compound, space group, case, functional, remark, result, experimental value
Sr2TeH2, I4/mmm, -, DFT-PBEsol, -, calculated band gap 1.57 eV, -
Fe9Ge, C2/m, -, DFT-PBEsol, -, longitudinal speed of sound in a polycrystal 5.987 km/s; transverse speed of sound in a polycrystal 3.248 km/s; elastic Debye temperature 483.8 K, -
hcp titanium, -, +1.2% biaxial strain in the (10-10) plane, HISS, without LO-TO splitting, top optical phonon 194 cm⁻¹, -
Bi2TeO6, Ccce, -, rMS-RPBEl, -, energy of formation -0.89 eV per atom, -
CoNiCu4, P4/mmm, -, PBEsol+SOC, -, "density of states within about 0.2 eV of the Fermi level 0.771 states/eV per atom; largest spin moment on one atom 1.641 μB; largest orbital moment on one atom, in size 0.098 μB", -
Zn4SSeTe2, R3m, -, DFT (r2SCAN), -, volume 24.8 Å³ per atom, -
post-perovskite magnesium metagermanate, Cmcm, -, hybrid DFT (HSE06), -, volume 9.1 Å³ per atom, "MgGeO3 (C2/c): volume = 10.88 Å³/atom (293 K, diffraction)"
GaB3As2BiSb, Cm, -, DFT (r2SCAN), -, lowest optical phonon at the zone centre (negative if imaginary) 54.36 cm⁻¹, -
Ga2In2NSb3, P3m1, -, DFT-PBEsol, -, elastic constant C33 113.3 GPa; elastic constant C44 20.86 GPa; Poisson's ratio (Hill average) 0.312; Vickers hardness (empirical estimate) 3.565 GPa; longitudinal speed of sound in a polycrystal 3.828 km/s; transverse speed of sound in a polycrystal 2.002 km/s, -
ordered WS1.5Te0.5, P3m1, +2% uniaxial strain along [11-20], PET-OMat-S+D3(BJ) (machine-learned potential), without LO-TO splitting, top optical phonon 420 cm⁻¹, -
Ge7S2SeTe4, R3m, -, vdW-DF3-opt1, -, calculated band gap 0.33 eV, -
Co2BaC2, I4/mmm, -, AM05, -, density of states within about 0.2 eV of the Fermi level 0.315 states/eV per atom, -